First-principles data

| formula | space group | case | experimental value | method | result |
|---|---|---|---|---|---|
| InTi4Se8 | F-43m | - | - | HSE06 | calculated band gap 1.01 eV |
| trigonal potassium scandium plutonium bromide KScPuBr6 | P-31c, trigonal | - | - | r2SCAN+rVV10 | me* (∥ ab) 9.6 m₀; electron effective mass along c 27 m₀ |
| tetragonal Mn5Mo2SiB2 | P4/mbm, tetragonal | - | - | r²SCAN | DOS(EF) 0.68 per eV per atom |
| InNaGe2O6 pyroxene | - | - | volume = 12.54 Å³/atom (293 K, diffraction) | r²SCAN | volume 12.6 Å³ per atom |
| tetragonal intermetallic Ni14ZnSn | P4/mmm, tetragonal | - | - | r²SCAN | DOS(EF) 1.06 per eV per atom |
| orthorhombic intermetallic LaRhPdAu | Pmmm, orthorhombic | - | - | r²SCAN | DOS(EF) 0.35 per eV per atom |
| tetragonal intermetallic Y2Rh3IrGa4 | P-4m2, tetragonal | - | - | r²SCAN | small-sphere absorption in water over the 400–700 nm range 18 μm²/μm³; small-sphere absorption in water over the 700–1350 nm range 5.1 μm²/μm³ |
| Ca6AlSb2 | P-62m | 121Sb Mössbauer spectrum | - | r2SCAN+rVV10 | Sb isomer shift relative to InSb 1.43 mm/s; Sb quadrupole coupling constant -2.28 mm/s; electric field gradient Vzz at Sb 5.21 ×10²¹ V/m²; quadrupole asymmetry parameter for antimony 0.00 |
| monoclinic francium cobalt oxide Fr6Co2O5 | Cm, monoclinic | - | - | r2SCAN+U+rVV10 | 3d orbital population per Co atom (occupied states) 7.2; normalized first moment of the occupied Co 3d projected density of states about the VBM -3.06 eV; 2p orbital population per O atom (occupied states) 5.3; normalized first moment of the occupied O 2p projected density of states about the VBM -2.19 eV |
| monoclinic silver copper fluoride Ag2CuF6 | P21/c, monoclinic | - | - | r2SCAN+U | electric field gradient Vzz at Ag -16.1 ×10²¹ V/m²; quadrupole asymmetry parameter for silver 0.35; electric field gradient Vzz at Cu -21.7 ×10²¹ V/m²; quadrupole asymmetry parameter for copper 0.13; magnitude of e²qQ/h at the Cu site 115 MHz; highest ν_NQR(Cu) 57.8 MHz |
| monoclinic TlHP2O7 | P21/c, monoclinic | - | - | HSE06 | calculated smallest direct gap 3.82 eV; calculated E_gap with SO coupling 3.80 eV; calculated direct gap Eg,dir with spin-orbit coupling included 3.82 eV |
| hexagonal intermetallic Ni2TiGa | P63/mmc, hexagonal | - | - | r²SCAN | unscreened free-electron (Drude) plasma energy 4.07 eV; minimum principal-axis bare plasma energy ħω_p,min 3.19 eV; lowest-energy plasmon 15.12 eV; solar absorptance αs (opaque) 46 %; visible transmittance T_vis at a film thickness of 10 nm 16 %; hyperbolic bandwidth 0.00 eV |